DFT results

MACE-MPA-0 (machine-learned potential) gives tetragonal MgHgS2 [#115] a volume of 25 Å³/atom.

GGA-PBEsol predicts that D022 titanium trialuminide has a volume of 16 Å³/atom.

CHGNet 0.3.0 (machine-learned potential) predicts that TaVN2 [P3m1] (at 1.5 GPa) has a volume of 12 Å³/atom.

PET-MAD-S 1.6 (machine-learned potential) gives cubic Cs2CuAlCl6 [#225] a volume of 25 Å³/atom.

MACE-MPA-0 (machine-learned potential) predicts that hexagonal cobalt monoboride (CoB) [#194] has a volume of 8 Å³/atom. In the lab, CoB (Pnma) shows a volume of 7.86 Å³/atom (diffraction).

MACE-MPA-0 (machine-learned potential) predicts that tetragonal K2CoNiF6 [#123] (-0.5% isotropic strain within the (001) plane) has a volume of 14 Å³/atom.

GGA-PBE gives tetragonal Fe6CoPt [#123] (uniaxially strained by -3% along [110]) a volume of 12 Å³/atom.

GGA-PBEsol gives orthorhombic MnFe2NiB2 [#35] a volume of 9 Å³/atom.

GFN1-xTB (tight binding) gives trigonal Mo2SSe3 [#156] (remark: doubtful: it relaxed to a cell whose proportions differ from the given one's by over 8%) a volume of 20 Å³/atom.

PBE+U predicts that LiEuB3S6 [Cc] has a volume of 22 Å³/atom.

GGA-PBE gives rhombohedral GaAlN2 [#166] (at 6 GPa) a volume of 9 Å³/atom.

GGA-PBEsol gives MnFeNi6 [P4/mmm] (-1.5% biaxial strain in the (110) plane) a volume of 11 Å³/atom.

GGA-PBEsol gives cubic Cs4TiSe4 [#215] a volume of 39 Å³/atom.

GGA-PBEsol predicts that trigonal CoPdCu [#164] (+0.75% isotropic strain within the (0001) plane) has a volume of 12 Å³/atom.

GGA-PBEsol gives trigonal TaWMo3P5 [#156] (-2.4% isotropic strain within the (10-10) plane) a volume of 14 Å³/atom.

vdW-DF-C09 predicts that wurtzite indium(III) antimonide [#186] (initially wurtzite) has a volume of 35 Å³/atom. In the lab, InSb (F-43m) shows a volume of 34.12 Å³/atom (diffraction).

SevenNet-l3i5+D3(BJ) (machine-learned potential) predicts that orthorhombic BaSrZr2O6 [#65] has a volume of 15 Å³/atom.

MACE-MPA-0 (machine-learned potential) gives cubic manganese diselenide (MnSe2) [#205] (+2% isotropic strain within the (001) plane) (remark: not the ground state) a volume of 20 Å³/atom.

GGA-PBEsol gives Cr2AlC MAX phase [P63/mmc] a volume of 11 Å³/atom.

MACE-MPA-0 (machine-learned potential) predicts that rhombohedral BFO [#161] has a volume of 13 Å³/atom. Experiment gives BiFeO3 (R3c) a volume of 12.47 Å³/atom (295 K, diffraction).

r²SCAN predicts that α-boron suboxide (uniaxially strained by -3% along [0001]) has a volume of 7 Å³/atom. Experiment gives unstrained B6O (R-3m) a volume of 7.37 Å³/atom (diffraction).

GGA-PBEsol gives cubic Mg3GaP [#221] a volume of 23 Å³/atom.

GGA-PBEsol predicts that tetragonal CdSn4S5 [#139] (+1.5% isotropic strain within the (001) plane) has a volume of 24 Å³/atom.

LDA predicts that fluorite-type Al2Cu (-1% isotropic strain within the (001) plane) has a volume of 15 Å³/atom. In experiments on unstrained Al2Cu (I4/mcm), the volume is 14.96 Å³/atom (diffraction).

r²SCAN predicts that monoclinic Ga6AlN7 [#12] (-0.5% isotropic strain within the (100) plane) has a volume of 9 Å³/atom.

SCAN predicts that cubic NbV [#221] has a volume of 16 Å³/atom.

SevenNet-l3i5 (machine-learned potential) predicts that trigonal B2NP [#156] (remark: doubtful: it relaxed to a cell whose proportions differ from the given one's by over 8%) has a volume of 8 Å³/atom.

r²SCAN predicts that tetragonal SrZn2Ge2 [#139] has a volume of 20 Å³/atom.

Stillinger-Weber (force field) gives rhombohedral CdHgS2 [#160] a volume of 25 Å³/atom.

GFN1-xTB (tight binding) gives monoclinic PdNi3Si4 [#6] (uniaxially strained by -1% along [001]) (remark: doubtful: it relaxed to a cell whose proportions differ from the given one's by over 8%) a volume of 14 Å³/atom.

SevenNet-l3i5 (machine-learned potential) gives Hf2TiMoSi4 [Pm] (+1% biaxial strain in the (001) plane) a volume of 16 Å³/atom.

SCAN gives rhombohedral Zr5Al2C3 [#166] a volume of 16 Å³/atom.